Simulation summary

| formula | space group | case | observed | theory | remark | result |
|---|---|---|---|---|---|---|
| HfVSi2C4 | P3m1 | - | - | SevenNet-0 (machine-learned potential) | - | volume per atom 11.9 Å3/atom |
| Sr2CuGa | R3m | - | - | MACE-MPA-0 (machine-learned potential) | - | formation energy from the elements -0.26 eV per atom |
| Fe3Si | Fm-3m | -1.2% uniaxial strain along [110] | unstrained Fe3Si (Fm-3m): volume = 11.34 Å³/atom (diffraction) | r2SCAN meta-GGA | - | volume per atom 11.1 Å3/atom |
| ordered GeS0.25Se0.75 | R-3m | - | - | rev-vdW-DF2 | - | volume per atom 22.4 Å3/atom |
| Li3AgSr4As4 | I-42m | - | - | SOGGA | - | formation energy from the elements -0.93 eV per atom |
| IrPd2Al4 | Cmmm | - | - | WC | - | density of states within about 0.2 eV of the Fermi energy 0.294 states/eV per atom |
| ordered CuSn0.5Si0.5O3 | Pmm2 | strained +0.75% in shear between [100] and [010] | - | DFT (PBEsol) | not the ground state; doubtful: it relaxed to a cell whose proportions differ from the given one's by over 8% | net spin moment 0.19 μ_B/atom |
| YSc3O8 | Cm | - | - | r2SCAN meta-GGA | - | softest optical mode frequency at q = 0 (negative if unstable) 151.8 cm-1 |